Simulation summary

At the r²SCAN+rVV10 level, B₂Ir₂K (space group No. 139) shows a volume per atom of 17.9 Å3/atom.
At the r²SCAN+rVV10 level, platinum digermanide (space group No. 58) shows a volume per atom of 17.5 Å3/atom. In experiments on it, the volume is 17.39 Å³/atom (diffraction).
At the r²SCAN+U level, CrO₅V (space group No. 8) shows a heat of formation of -2.01 eV atom⁻¹.
At the r2SCAN meta-GGA level, rocksaline MgN₂W shows a modulus of rigidity of 214 GPa and a Young's modulus of 512 GPa.